DFT results

* tetragonal ScCa₂O₃Cl in P4/nmm: PBEsol conduction-band effective mass 0.58 m0
* monoclinic Hg₃S₂Se in C2: rVV10 computed band-gap energy 0.83 eV
* cubic Zr₃Te in Pm3̄n, at the lattice parameters of Ti₃Te: SCAN+rVV10 computed band-gap energy 0.00 eV
* monoclinic As2Se3 in P21/c, +2.25% biaxial strain in the (010) plane: r2SCAN+D3(BJ) strain energy 5.868 meV per atom, ⟨σ∥⟩ (tension positive) 1.522 GPa
* Ca3MgPAsI2 in Pm: HSE06 longitudinal sound velocity vl (polycrystalline) 3.988 km s⁻¹, S-wave velocity of the polycrystalline material 2.323 km s⁻¹, θD^el 247.8 K
* ZrTiGe2O8 in Immm: r2SCAN lowest ω_opt(Γ) (< 0 if imaginary) 72.86 1/cm
* hexagonal SiO₂ in P6₃22, [112̄0]–[11̄00] shear strain: +3.38%: r2SCAN+D4 (remark: without LO-TO splitting) highest Γ-point phonon frequency 1249 1/cm; vs experimental value: unstrained SiO2 (P42/mnm): highest zone-centre phonon = 966.2 cm⁻¹ (Raman)
* rhombohedral ZnCd₃Se₄ in R3m, pressurized to 3 GPa: Stillinger-Weber (force field) (remark: without LO-TO splitting) highest Γ-point phonon frequency 328 1/cm
* trigonal In₂AgAuCu in P3m1: r2SCAN lowest ω_opt(Γ) (< 0 if imaginary) 50.37 1/cm
* triclinic H₂InF₅ in P1: rVV10 G_VRH 14.36 GPa, VRH-averaged elastic modulus E 36.93 GPa, isotropic Poisson ratio (VRH) 0.286
* Pt2Mo-type Ni₂Mo in Immm: HSE06 computed band-gap energy 0.00 eV
* orthorhombic AlMoSi in Fdd2: HSE06 atomic volume 14.1 Å3/atom
* monoclinic CoFe₂Rh₆Zr₃ in C2/m: PBEsol (remark: not the ground state) density 10.18 g cm⁻³, mean nearest-neighbour distance 2.668 Å, lattice constant a 9.294 Å, unit cell dimension b 5.569 Å, cell length c 6.701 Å, β (conventional cell) 93.33 °
* cubic ZnCuNiZr in F4̄3m: PET-OMat-S (machine-learned potential) lowest ω_opt(Γ) (< 0 if imaginary) 108.0 1/cm
* tetragonal Rb₂HCl in P4/mmm: PBEsol bulk modulus K 15 GPa
* Ti4W5 in P-3m1: PBEsol electronic DOS in a window of about ±0.2 eV centered on the Fermi energy 1.326 states/eV per atom
* BaMgZnGa2 in F222: HISS electronic DOS in a window of about ±0.4 eV centered on the Fermi energy 0.409 states/eV per atom
* Ag5Al in P4/mmm, -1.5% uniaxial strain along [100]: EAM (force field) (remark: without LO-TO splitting) highest Γ-point phonon frequency 242 1/cm
* rhombohedral GeSi₈C in R3m, pressurized to 4 GPa: SG4 atomic volume 17.4 Å3/atom
* tetragonal Ni₂Ru₂GeSi in P4mm: PBEsol (remark: without LO-TO splitting) highest Γ-point phonon frequency 414 1/cm
* rhombohedral AlSiP in R3m: LDA atomic volume 20.2 Å3/atom
* cubic Ge₅Si₃ in P4̄3m: GFN1-xTB (tight binding) atomic volume 23.4 Å3/atom
* Heusler GaCo₂Ta: WC net spin moment 0.50 μ_B/atom
* Hg7Se5Te2 in R-3m: WC (remark: doubtful) electronic DOS in a window of about ±0.4 eV centered on the Fermi energy 0.435 states/eV per atom